According to PBE0, cubic lead titanate (PbTiO₃) [No. 221] (at the lattice parameters of PbZrO₃) has a calculated Eg^dir of 3.526 eV.
At the DFT-PBEsol level, cubic ordered Zn₀.₂₅Cd₀.₇₅Se [No. 215] shows an E_f of -0.59 eV/atom.
According to DFT-PBE, LiNbO2 [P63/mmc] (+1% biaxial strain in the (0001) plane) has a lowest optical phonon frequency at Γ (imaginary shown as negative) of 63.30 cm⁻¹, a mean clamped-ion dielectric constant of 8.779 and a directionally averaged long-wavelength refractive index of 2.963.
According to DFT (r2SCAN), monoclinic MnZnCl₂Br₂ [No. 12] has a magnetic moment per atom of 0.83 μ_B/atom.
At the DFT-PBEsol level, tetragonal Pb₃Zr₂SnO₉ [No. 99] (at the lattice parameters of Pb₃Ti₂SnO₉) shows a mean nearest-neighbour distance of 2.087 Å and an average distance from the Zr site to the atoms in its nearest-neighbour shell of 2.020 Å.
At the DFT (r2SCAN) level, tetragonal Ba₂RuPbO₆ [No. 123] shows an average volume per atom of 14.8 Å³ per atom.
According to r2SCAN+rVV10, TaW2MoS8 [Pmm2] has a longest W bond length in the first coordination shell of 2.418 Å.
According to SevenNet-l3i5 (machine-learned potential), cubic LaPdCdCu [No. 216] has an average volume per atom of 21.2 Å³ per atom.
According to r2SCAN+rVV10, trigonal Mg₃SSeTe [No. 156] (-1% uniaxial deformation along [112̄0]) has a mh* (harmonic average over directions) of 0.499 m_e.
According to DFT-PBEsol, monoclinic Cd₃SeTe₂ [No. 8] (remark: doubtful: the differences between the cells may be largely numerical noise or rounding) has a mh* (harmonic average over directions) of 0.125 m_e.
According to PBE+U, NaFeTi2O6 [P4mm] has a cell length a of 5.372 Å and a lattice constant c of 4.609 Å.
According to AM05, hexagonal ZrCo₆Ge₄Si₂ [No. 187] has a density of states within about 0.4 eV of the Fermi energy of 0.705 states/eV per atom.
According to DFT-PBE, SrMnSi2 [I4/mmm] (at 4 GPa) has a cell length a of 3.751 Å, a lattice constant c of 22.80 Å, a ρ_calc of 4.114 g cm⁻³, a mean nearest-neighbour distance of 2.611 Å, a shortest Sr–X distance (X in the first shell) of 3.140 Å and a longest Sr bond length in the first coordination shell of 3.751 Å.
According to MACE-MPA-0 (machine-learned potential), monoclinic ordered Ge₀.₅Si₂.₅N₄ [No. 6] (+2.4% uniaxial deformation along [001]) has a strain energy Es of 6.090 meV per atom and a uniaxial stress σ (positive in tension) of 7.572 GPa.
According to rVV10, monoclinic RuIr₅ [No. 12] (-2.4% uniaxial deformation along [001]) has a density of states within about 0.2 eV of the Fermi energy of 0.839 states/eV per atom.
According to SevenNet-l3i5 (machine-learned potential), B3 aluminum antimonide has a Vickers hardness (empirical model) of 2.459 GPa, an isotropic aggregate VP of 4.081 km s⁻¹, a vt (polycrystal) of 2.000 km s⁻¹ and a Debye temperature from elastic wave velocities of 214.4 K. In the lab, it shows a Knoop hardness of 4 GPa, a longitudinal speed of sound of 4.85 km/s (298 K), a transverse speed of sound of 2.84 km/s and a Debye temperature of 292 K.
At the EAM (force field) level, TiTa3Co8 [P3m1] (-1.5% uniaxial strain along [0001]) shows an average volume per atom of 12.9 Å³ per atom.
At the revPBE+D3(BJ) level, monoclinic ordered Ga₀.₂₅Al₀.₇₅As [No. 8] shows a mh* (harmonic average over directions) of 0.242 m_e.
According to MS2, Fe6PtCo [P4/mmm] (+1.5% biaxial strain in the (110) plane) has a magnetic moment per atom of 2.34 μ_B/atom.
According to TPSS, hexagonal hafnium nitride (HfN) [No. 186] has a density of states within about 0.2 eV of the Fermi energy of 0.694 states/eV per atom and an average band velocity magnitude at EF of 4.120 10⁵ m/s.
According to PBE+D3(BJ), CaCdBr4 [C2/m] has a lowest optical phonon frequency at Γ (imaginary shown as negative) of 48.85 cm⁻¹.
According to PET-OMat-S (machine-learned potential), NbMoCo6 [P-6m2] (-1.2% uniaxial strain along [11-20]) has an average volume per atom of 11.7 Å³ per atom.
At the DFT (LDA) level, Hf2Nb2MoC5 [R-3m] shows a density of states within about 0.2 eV of the Fermi energy of 0.308 states/eV per atom.
At the PET-OMAD-S (machine-learned potential) level, osbornite (titanium nitride) (+3% uniaxial deformation along [001]) shows an average volume per atom of 9.5 Å³ per atom. Experiment gives unstrained TiN (Fm-3m) a volume of 9.51 Å³/atom (diffraction).
At the DFT-PBE level, BiCuSeO [P4/nmm] shows a lowest optical phonon frequency at Γ (imaginary shown as negative) of 41.43 cm⁻¹.
At the DFT-PBE level, trigonal potassium aluminum molybdate (KAlMo₂O₈) [No. 164] (remark: doubtful) shows a mh* (harmonic average over directions) of 2.740 m_e.
According to DFT-PBEsol, γ''-iron mononitride (-1.6% uniaxial deformation along [110]) has a ρ_calc of 6.402 g cm⁻³, a mean nearest-neighbour distance of 1.803 Å, a shortest Fe–X distance (X in the first shell) of 1.803 Å, a longest Fe bond length in the first coordination shell of 1.808 Å and an average strain perpendicular to the loading direction of 0.604 %.
At the DFT-PBEsol level, orthorhombic MgZn₄SSe₄ [No. 44] shows a ρ_calc of 4.689 g cm⁻³, a mean nearest-neighbour distance of 2.425 Å, a cell length a of 3.981 Å, a unit cell dimension b of 3.995 Å, a lattice constant c of 28.22 Å and an avg. NN distance at the Zn site (4 neighbors) of 2.431 Å.
At the DFT-PBE level, orthorhombic ordered MnSe₀.₅Te₀.₅ [No. 21] shows a largest atomic spin magnetic moment of 4.429 μB.
According to r2SCAN+D4, triclinic ordered InSe₀.₂₅S₀.₇₅ [No. 1] (+1.5% isotropic strain within the (001) plane) has a mh* (harmonic average over directions) of 0.409 m_e.
According to PET-OMat-S (machine-learned potential), TaMoC2 [R-3m] has an average volume per atom of 10.8 Å³ per atom.
At the DFT-PBE level, monoclinic HfFe₅Sn₂Ge₂ [No. 8] shows a ρ_calc of 8.572 g cm⁻³, a mean nearest-neighbour distance of 2.555 Å, a cell length a of 9.118 Å, a unit cell dimension b of 5.378 Å, a lattice constant c of 7.169 Å and a conventional-cell β of 112.2 degrees.